{"formula": "Lu3HfCu4Sn4", "sg": "P-43m", "xc": "r2SCAN meta-GGA", "net magnetic moment [μB/atom]": 0.00}
{"formula": "Ag2MgGeS4(101) surface", "sg": "I-42m", "xc": "r2SCAN meta-GGA", "surface energy [J/m2]": 0.48}
{"formula": "Na3Li3ZnO4", "sg": "P63mc", "xc": "HSE06 hybrid DFT", "calculated band gap [eV]": 4.35}
{"formula": "NaCa2GdFe4Ti8O24", "sg": "Pm", "xc": "r2SCAN+U", "density [g/cm³]": 4.86, "energy above competing phases [meV/atom]": 50}
{"formula": "PaUTi", "sg": "P-3m1", "xc": "r2SCAN meta-GGA", "resistivity at 300 K of a square wire 8 nm wide in r2SCAN [μΩ cm]": 48.9}
{"formula": "antiperovskite Ca3TlN", "xc": "r2SCAN meta-GGA", "volume [Å³/atom]": 23.8}
{"formula": "BeSiO3", "sg": "Aem2", "xc": "HSE06 hybrid DFT", "calculated band gap [eV]": 7.58}
{"formula": "K4Ba3Bi7O21", "sg": "P4/mmm", "xc": "r2SCAN+rVV10", "width of the clear window above the lowest plasmon [eV]": 0.34, "width of the hyperbolic range of photon energy [eV]": 0.00, "chroma C*": 6, "lightness L*": 39, "redness a*": -4, "yellowness b*": -4}
{"formula": "Y2Cu3Zn8Al6", "sg": "R-3m", "xc": "r2SCAN meta-GGA", "bulk modulus [GPa]": 104}
{"formula": "NiV2O6", "sg": "C2/m", "xc": "r2SCAN+U", "formation energy [eV/atom]": -2.10}
{"formula": "MnP-type WP", "sg": "Pnma", "xc": "r2SCAN meta-GGA", "density [g/cm³]": 12.27, "energy above competing phases [meV/atom]": 34, "cohesive energy [eV/atom]": 6.07, "states at Fermi level [per eV per atom]": 0.37, "measured": "density = 12.365 g/cm³ (X-ray)"}
{"formula": "Y2Ru", "sg": "Fm-3m", "case": "no spin", "xc": "r2SCAN meta-GGA", "formation energy [eV/atom]": -0.23}
{"formula": "CaSnTe2", "sg": "P4/nmm", "case": "temperature: 300, bands: hse06, carriers: holes, doping: 19", "xc": "AMSET without the carriers' screening of phonons (r2SCAN's bands fitted to HSE06's, with spin-orbit coupling)", "Seebeck coefficient with 10¹⁹ holes per cm³ at 300 K by AMSET [μV/K]": 228}
{"formula": "CuCo2O4(013) surface", "sg": "I41/amd", "xc": "r2SCAN meta-GGA", "remark": "may be polar", "surface energy [J/m2]": 1.55}
{"formula": "TiV2O3", "sg": "P-3m1", "xc": "r2SCAN meta-GGA", "volume [Å³/atom]": 9.8}
{"formula": "GaAl2GeO5N", "sg": "Cm", "xc": "HSE06 hybrid DFT", "calculated least direct gap [eV]": 4.20, "calculated band gap with spin-orbit coupling [eV]": 3.83, "density [g/cm³]": 4.91, "energy above competing phases [meV/atom]": 70}
{"formula": "3R-LaCuO2", "case": "temperature: 300", "xc": "Boltzmann equation in r2SCAN+U", "mean lattice thermal conductivity at 300 K by the Boltzmann equation in r2SCAN+U [W/(m K)]": 16.49, "lattice thermal conductivity in r2SCAN+U at 300 K in the worst direction [W/(m K)]": 13.58, "ratio of the lattice thermal conductivity in r2SCAN+U at 300 K in the best direction to that in the worst": 1.6, "mean width of the phonons, as a share of their frequency, in r2SCAN+U at 300 K [%]": 2.5, "share of the lattice thermal conductivity that is tunnelling between modes at 300 K by the Boltzmann equation in r2SCAN+U [%]": 0.90}
{"formula": "LaGa2N3", "sg": "Cmc21", "xc": "TASK", "calculated excess of the least direct gap over the band gap in TASK [eV]": 0.22}
{"formula": "BiGeO4", "sg": "I41/a", "xc": "r2SCAN+rVV10", "formation energy [eV/atom]": -1.44}
{"formula": "Ta3Ru2", "sg": "P4/nmm", "xc": "r2SCAN meta-GGA", "density [g/cm³]": 15.39, "energy above competing phases [meV/atom]": 30, "cohesive energy [eV/atom]": 7.64, "states at Fermi level [per eV per atom]": 0.74}
{"formula": "AgRhS2", "sg": "P3m1", "xc": "r2SCAN+rVV10", "net magnetic moment [μB/atom]": 0.00}
{"formula": "Li2Si2O5", "sg": "Pbcn", "xc": "r2SCAN meta-GGA", "bulk modulus [GPa]": 76}
{"formula": "CuAu-I-type MnIr", "xc": "r2SCAN meta-GGA", "density [g/cm³]": 15.14, "energy above competing phases [meV/atom]": -132, "cohesive energy [eV/atom]": 5.65, "states at Fermi level [per eV per atom]": 0.47}
{"formula": "K2GaAlSe4", "sg": "C2/c", "xc": "HSE06 hybrid DFT", "calculated band gap [eV]": 3.10}
{"formula": "CdIn2S4", "sg": "P-42m", "xc": "r2SCAN meta-GGA", "volume [Å³/atom]": 26.1, "measured": "CdIn2S4 (Fd-3m): volume = 22.48 Å³/atom (diffraction)"}
{"formula": "SrCu2SnGeTe4(10-1) surface", "sg": "Cm", "xc": "r2SCAN+rVV10", "surface energy [J/m2]": 0.35}
{"formula": "PbTbF5", "sg": "P3m1", "xc": "r2SCAN meta-GGA", "bulk modulus [GPa]": 70}
{"formula": "Ca2LuTaN4", "sg": "P2/c", "case": "gap: HSE06, wavelength: 193, period: 100, width: 30, height: 150", "xc": "an index that was given by hand", "remark": "with an index that was given by hand", "wire-grid extinction ratio at 193 nm [dB]": 58.0, "wire-grid transmittance at 193 nm [%]": 28, "film's refractive index n at 193 nm": 2.20, "film's extinction coefficient k at 193 nm": 1.16}
{"formula": "Cs2ScReB2O9", "sg": "C2221", "xc": "r2SCAN meta-GGA", "volume [Å³/atom]": 18.3}
{"formula": "Cu37Ga9Si6", "sg": "R3m", "case": "wavelength: 633, thickness: 10", "xc": "r2SCAN meta-GGA", "yellowness b*": 4, "chroma C*": 4, "share of sunlight that a flat surface absorbs [%]": 30, "transmittance of daylight through a film 10 nm thick [%]": 18, "width of the hyperbolic range of photon energy [eV]": 0.00, "contrast of the reflectance between polarisations at 633 nm [points]": 1}
{"formula": "Rb2MoO4", "sg": "C2/m", "case": "(001) surface", "xc": "r2SCAN meta-GGA", "surface energy [J/m2]": 0.21}
{"formula": "Ba3Bi4", "sg": "Fdd2", "case": "temperature: 300, bands: hse06, carriers: holes, doping: 19", "xc": "strained cells' levels (r2SCAN, without spin-orbit coupling)", "holes' deformation potential [eV]": 1.6}